{"formula": "PbSrZr2O6", "sg": "Pmm2", "xc": "GGA-PBE", "B_0 [GPa]": 118}
{"formula": "AgSbI4", "sg": "P3m1", "xc": "DFT-LDA", "B_0 [GPa]": 35}
{"formula": "alpha-SnSe", "sg": "Pnma", "xc": "rev-vdW-DF2", "B_0 [GPa]": 30, "experiment": "bulk modulus = 39.8 GPa (GeS-type orthorhombic (Phase I), powder, 300 K, EOS fit to synchrotron XRD P-V data)"}
{"formula": "CuAuMg6", "sg": "P4/mmm", "xc": "EAM (force field)", "B_0 [GPa]": 55}